First-principles data

Task: estimate the SevenNet-l3i5 (machine-learned potential) result for Mn₄FePt₃ (Pmmm, no. 47) (remark: doubtful: it relaxed to a cell whose proportions differ from the given one's by over 8%).
Answer: compression modulus 174 GPa

Q: What does MACE-MPA-0 (machine-learned potential) give for Y₆FeAs₂ (P-62m, no. 189)?
A: The compression modulus is 72 GPa.

Q: What does PBEsol give for WCo4Al3 (I4/mmm)?
A: The compression modulus is 209 GPa.

Q: What does Stillinger-Weber (force field) give for ordered Cd₀.₂₅Hg₀.₇₅Te (R3m, no. 160)?
A: The compression modulus is 42 GPa.

Q: What does PBEsol give for Ni₅CdP (P4/mmm, no. 123) (on the lattice of Ni5InP)?
A: The compression modulus is 185 GPa.

Task: estimate the MACE-MPA-0 (machine-learned potential) result for MnFe₂PtPd₂ (P4mm, no. 99).
Answer: compression modulus 165 GPa

Q: What does r2SCAN give for MoN (Pnma, no. 62)?
A: The compression modulus is 347 GPa.
Experimentally, MoN (P63mc) has a bulk modulus of 360 GPa (polycrystal, ultrasonic velocities).

Q: What does SevenNet-0 (machine-learned potential) give for Au₃Pd (I4/mmm, no. 139)?
A: The compression modulus is 143 GPa.

Q: What does PBEsol give for L12 HfPt3 (Pm-3m)?
A: The compression modulus is 258 GPa.

Q: What does PET-MAD-S 1.6 (machine-learned potential) give for ordered Cs₀.₅Rb₁.₅PBr₅ (Pmm2, no. 25) (on the lattice of CsRb3P2Cl10)?
A: The compression modulus is 28 GPa.

Q: What does PET-OMat-S (machine-learned potential) give for TaV3Pt4 (Pmm2)?
A: The compression modulus is 215 GPa.

Task: estimate the PBEsol result for YCoMn (Pmma, no. 51).
Answer: compression modulus 129 GPa

Q: What does optPBE-vdW give for KZnInCl₆ (P312, no. 149)?
A: The compression modulus is 22 GPa.

Q: What does HSE06 give for Co2MgSi (Fm-3m)?
A: The compression modulus is 191 GPa.

Q: What does PET-OMat-S (machine-learned potential) give for Zr2RhCu3Al2 (P3m1)?
A: The compression modulus is 132 GPa.

Q: What does MACE-MPA-0 (machine-learned potential) give for Mg₆S₅Se (C2/m, no. 12)?
A: The compression modulus is 73 GPa.

Task: estimate the r2SCAN result for Hf₆CO₂ (P-31m, no. 162).
Answer: compression modulus 180 GPa

Task: estimate the SevenNet-0 (machine-learned potential) result for Ta2Ru4NiRh (P4/mmm).
Answer: compression modulus 255 GPa

Q: What does Stillinger-Weber (force field) give for ordered Hg₀.₆Zn₀.₄S (I-4m2, no. 119)?
A: The compression modulus is 76 GPa.

Task: estimate the PBEsol result for TiPt₂Al (P4/mmm, no. 123).
Answer: compression modulus 212 GPa

Task: estimate the PBEsol result for Y₂OsNiGe₄ (Amm2, no. 38).
Answer: compression modulus 113 GPa

Task: estimate the PET-OMat-S (machine-learned potential) result for MoMnAs (P4/nmm, no. 129) (remark: not the ground state).
Answer: compression modulus 110 GPa

Q: What does MACE-MPA-0 (machine-learned potential) give for ordered SrCd₀.₅Zn₀.₅OS (P3m1, no. 156)?
A: The compression modulus is 57 GPa.

Task: estimate the PBEsol result for MoO₂ (Pa-3, no. 205).
Answer: compression modulus 266 GPa